Within hybrid DFT (HSE06), cadmium monoxide (P63/mmc) is found to have a cell volume per atom of 15.3 Å³ per atom. Experiment gives CdO (Fm-3m) a volume of 12.95 Å³/atom (diffraction).
The (010) surface plane of ZnBi2O4 (C2/m) (3.4 Å thick) was studied in BEEF-vdW (remark: doubtful: it includes the strain energy of another functional's geometry), where its surface energy γ equals 0.40 J/m2.